According to hybrid DFT (HSE06), Y3Li2NaS6 (C2/m) has a lowest optical phonon at the zone centre (negative if imaginary) of 85.54 cm⁻¹.
According to r²SCAN+rVV10, Ca (I4/mmm) has a volume of 43.0 Å³ per atom. Experimentally, Ca (Fm-3m) has a volume of 43.63 Å³/atom (299 K, diffraction).
At the WC level, Bi2Zn2Cd (P-3m1) shows a volume of 25.2 Å³ per atom.
At the DFT (r2SCAN) level, Sc2Sr3O7 (I4/mmm) (+1.5% biaxial strain parallel to (001), zero out-of-plane strain) shows a mean distance to the nearest neighbour of 2.211 Å, a shortest distance from O to its first shell of neighbours of 2.072 Å and a longest distance from O to its first shell of neighbours of 2.095 Å.
According to hybrid DFT (HSE06), ThLi2As2 (P-3m1) has a volume of 22.1 Å³ per atom.
According to DFT (r2SCAN), ordered In0.6Ga0.4P0.8As0.2 (I-4m2) (under an applied pressure of 6 GPa) has a volume of 22.3 Å³ per atom.
According to r²SCANh, KCO2H (Cmcm) (remark: doubtful: the result may owe much to the strain of another method's geometry) has an onset of strong absorption (10 per μm) of 7.038 eV.
According to PET-MAD-S 1.6 (machine-learned potential), In4NP2Sb (Pmm2) has a bulk modulus of 70 GPa.